DFT results

NbAlMn2O6 in R3; r2SCAN+U; volume per atom 11 Å^3/atom
Li4K2S3 in I4/mmm; r2SCAN+rVV10; volume per atom 19 Å^3/atom
ZnMg3Te4 in P-43m; HSEsol; volume per atom 32 Å^3/atom
WV2Mn3O9 in P63cm; r2SCAN; volume per atom 11 Å^3/atom
Pt4CaGe2 in I4/mcm, no spin; r2SCAN; volume per atom 18 Å^3/atom
MoCr3O8 in C2/m; r2SCAN+U; volume per atom 10 Å^3/atom
HgMgCs2F6 in R-3m; HSEsol; volume per atom 17 Å^3/atom
Ni3Ta2S8 in C2/m; PBE; volume per atom 21 Å^3/atom [experiment: Ni3Ta2S8 (Pbam): volume = 18.10 Å³/atom (diffraction)]
HgCuSBr in Pmma; PBE; volume per atom 25 Å^3/atom [experiment: volume = 23.77 Å³/atom (diffraction)]
AlCu3U2 in P63/mmc, no spin; r2SCAN; volume per atom 16 Å^3/atom
RaLiF3 in P4/nmm; r2SCAN0; volume per atom 15 Å^3/atom
Ti2WC3 in P63/mmc; r2SCAN; volume per atom 10 Å^3/atom